First-principles data

PET-OMat-S+D3(BJ) (machine-learned potential) predicts that CsSrICl2 (P4mm) has a volume of 42 Å³ per atom. PBE+D3(BJ) gives zirconium chloride (P2/c) (remark: doubtful) a volume of 28 Å³ per atom. As measured, it has a volume of 27.82 Å³/atom (diffraction).